First-principles data

L10 FeNi in P4/mmm by DFT (LDA) -> net magnetic moment μ 1.56 μ_B/atom; vs lab value: FeNi (alloy, Fm-3m): saturation moment per atom 1.64 μB (magnetic induction)
Fe2P2O7 in C2/m, monoclinic, ε_[010] = +0.5%, uniaxial by DFT-r2SCAN -> net magnetic moment μ 0.73 μ_B/atom